PBE+D3(BJ)+SOC predicts that zinc-blende aluminium phosphide in F$\bar{4}$3m has a computed band gap of 1.61 eV. When it is measured, the band gap is 2.5 eV (0 K).
r2SCAN+rVV10 gives berthierite (FeSb2S4) in Pnma (remark: doubtful) a computed band gap of 0.52 eV.
r2SCAN meta-GGA gives CoCu in I41/amd a computed band gap of 0.00 eV.
DFT (PBE) predicts that Co4 Hf1 Si4 Zr1 in Cmmm has a computed band gap of 0.00 eV.
DFT (PBE) gives Pd1 Pt1 W1 in Imm2 a computed band gap of 0.00 eV.
DFT (PBE) predicts that Al1 Li3 Sr1 Te4 in P$\bar{4}$3m (+2% biaxial strain in the (001) plane, other dimensions held) has a computed band gap of 1.24 eV.
LAK predicts that gallium antimonide (GaSb) in I$\bar{4}$m2 (at 0.5 GPa) has a computed band gap of 0.00 eV. In experiments on GaSb (F-43m) at ambient pressure, the band gap is 0.67 eV.
DFT (PBE) gives Co3 Ge1 Mo1 Si3 in R3 (at 4 GPa) a computed band gap of 0.00 eV.
DFT (PBEsol) predicts that Sc2Ga2As3N in I4/mmm (on the lattice of Sc2In2As3N) has a computed band gap of 0.00 eV.
BLYP predicts that As2 Ga4 N1 P1 in I$\bar{4}$ has a computed band gap of 0.00 eV.
r2SCAN meta-GGA gives B4 Co2 Cr1 Ni1 in Pm a computed band gap of 0.00 eV.
PBE0@PBE gives an ultrathin sheet of Se1 Te1 W1 (-1% biaxial strain in its plane) a computed band gap of 2.59 eV.
rSCAN predicts that As5 In6 N1 in P31m (+1.2% biaxial strain in the (0001) plane) has a computed band gap of 0.00 eV.
BLYP predicts that Zr2Rh in I4/mcm has a computed band gap of 0.00 eV. Experiment gives it a band gap of 0 eV (a metal, no gap).
HSE06@PBE predicts that Al1 B3 N4 in Imm2 (at 3 GPa) has a computed band gap of 4.63 eV.
GLLB-SC predicts that Nb1 O5 Ta1 in P2/m (+2.25% shear strain between [001] and [010]) (remark: doubtful: the cells may differ in a second way, such as a distortion that only some of them made, so their differences needn't come from the stated change) has a computed band gap of 4.09 eV.
DFT (PBEsol) gives NbN in I41md a computed band gap of 0.24 eV. In the lab, NbN (Fm-3m) shows a band gap of 0 eV (a metal, no gap).
DFT (PBEsol) predicts that Ba2 O6 P1 Sb1 in Fm$\bar{3}$m has a computed band gap of 1.87 eV.
rSCAN gives cubic BaZrO3 in Pm-3m (-1.2% biaxial strain in the (110) plane) a computed band gap of 3.67 eV. As measured, unstrained BaZrO3 (Pm-3m) has a band gap of 4.97 eV (powder, 295 K, diffuse reflectance).
PBEsol0 predicts that Al1 In2 O6 Sc1 in R3 has a computed band gap of 4.84 eV.
HSE06 hybrid DFT gives Al4 S1 Se3 in P3m1 a computed band gap of 1.95 eV.
DFT-LDA predicts that Li1 Na1 Te2 in P6$_{3}$/mmc (at 1.5 GPa) has a computed band gap of 0.00 eV.
DFT-LDA predicts that CsAgF2 in P4/mmm has a computed band gap of 1.13 eV.
r2SCAN meta-GGA gives C2 Nb1 Zr1 in P4/nmm a computed band gap of 0.00 eV.
HSE06@PBE predicts that O2 Sn1 Zn1 in P4mm has a computed band gap of 2.26 eV.
r2SCAN meta-GGA gives wurtzite silicon carbide a computed band gap of 2.66 eV. In experiments on SiC (P63mc), the band gap is 3.2 eV (2H).
DFT (PBEsol) gives MoP in P-6m2 a computed band gap of 0.00 eV. Experimentally, it has a band gap of 0 eV (a metal, no gap).
GLLB-SC gives SnSi2O6 in C222 (+1.6% biaxial strain in the (001) plane) a computed band gap of 6.40 eV.
GW (G₀W₀@PBE) predicts that layered hexagonal aluminum nitride has a computed band gap of 4.75 eV. In experiments on AlN (wurtzite, P63mc), the band gap is 6.2 eV (300 K, direct).
DFT-LDA predicts that Cd1 Pb1 Se1 Te1 in R3m has a computed band gap of 0.00 eV.
DFT (PBEsol) gives 4H-gold in P6$_{3}$/mmc (+1.5% uniaxial strain along [0001]) a computed band gap of 0.00 eV. Measurements on unstrained Au (phase not stated) find a band gap of 0 eV (a metal, no gap).
RPBE gives Fe1 Mn3 P4 in Pm a computed band gap of 0.00 eV.